As measured, unstrained C6H11NO5 (P1) has a volume of 8.15 Å³/atom (150 K, diffraction). PET-OMAD-S+D3(BJ) (machine-learned potential) predicts that C$_6$H$_{11}$NO$_5$ [P1] (+1% uniaxial strain along [010]) has a cell volume per atom of 7.8 Å³/atom.
DFT (PBEsol) predicts that BaMoSe3 [P63/mmc] (at 2 GPa) has a cell volume per atom of 23.9 Å³/atom.
PET-OMat-S (machine-learned potential) gives Cd$_5$Se$_5$TeZn [P3] a cell volume per atom of 29.7 Å³/atom.
DFT (r2SCAN) gives AsBOV [P4/nmm] a cell volume per atom of 13.8 Å³/atom.
As measured, CoPt (P4/mmm) has a volume of 13.34 Å³/atom (diffraction). HSE03 gives L10 CoPt a cell volume per atom of 14.2 Å³/atom.
PBEsol+D3(BJ) predicts that AlGa$_2$P$_3$ [Cm] (Cm order with 39% unlike pairs) has a cell volume per atom of 20.1 Å³/atom.
HISS gives Cr$_8$Nb$_3$Zn [P3m1] a cell volume per atom of 13.1 Å³/atom.
hybrid DFT (HSE06) predicts that Ba2CaTe3 [P-3m1] has a cell volume per atom of 39.7 Å³/atom.
DFT (PBEsol) predicts that Mo$_{13}$Nb$_3$ [Amm2] (at 20 GPa) has a cell volume per atom of 14.7 Å³/atom.
SevenNet-l3i5 (machine-learned potential) predicts that Cd$_3$STe$_2$ [Imm2] (-1% biaxial strain in the (001) plane) has a cell volume per atom of 32.5 Å³/atom.
GAM gives AlZnZr$_2$ [Pmmm] a cell volume per atom of 19.0 Å³/atom.
In experiments on NaO3Ta (Pnma) at ambient pressure, the volume is 12.54 Å³/atom (diffraction). hybrid DFT (HSE06) predicts that NaO$_3$Ta [Pnma] (at 3 GPa) has a cell volume per atom of 12.5 Å³/atom.
DFT (PBEsol) gives Al$_3$CuRh$_4$ [Pmmm] (at 1.5 GPa) a cell volume per atom of 12.9 Å³/atom.
As measured, GaRu (Pm-3m) has a volume of 13.64 Å³/atom (diffraction). PET-MAD-S 1.6 (machine-learned potential) gives GaRu [Immm] a cell volume per atom of 14.3 Å³/atom.
When C20H14N2O8 (P-1) at ambient pressure is measured, the volume is 9.84 Å³/atom (296 K, diffraction). r²SCAN+D3(BJ) gives C20H14N2O8 [P-1] (at 2 GPa) a cell volume per atom of 8.6 Å³/atom.
DFT-LDA gives HgSeTeZn [R3m] a cell volume per atom of 27.2 Å³/atom.
DFT (r2SCAN) predicts that Hf$_3$NNb [Pm$\bar{3}$m] has a cell volume per atom of 17.5 Å³/atom.
DFT (r2SCAN) gives NiMo5 [Cmmm] a cell volume per atom of 15.0 Å³/atom.
DFT-LDA gives CaGeTe$_2$ [Fd$\bar{3}$m] a cell volume per atom of 27.9 Å³/atom.
DFT (r2SCAN) predicts that CGeSi$_5$Sn [P222] (-1.5% uniaxial strain along [001]) has a cell volume per atom of 18.9 Å³/atom.
DFT (r2SCAN) predicts that V6PdPt [Pm-3] has a cell volume per atom of 13.7 Å³/atom.
DFT (PBEsol) predicts that BaSrY2O5 [P1] has a cell volume per atom of 16.4 Å³/atom.
LAK gives CsS$_2$Y [R$\bar{3}$m] a cell volume per atom of 29.8 Å³/atom.
Experiment gives CuO2Sc (R-3m) a volume of 12.75 Å³/atom (diffraction). rigid-ion Morse (force field) predicts that delafossite CuO$_2$Sc [R$\bar{3}$m] has a cell volume per atom of 12.7 Å³/atom.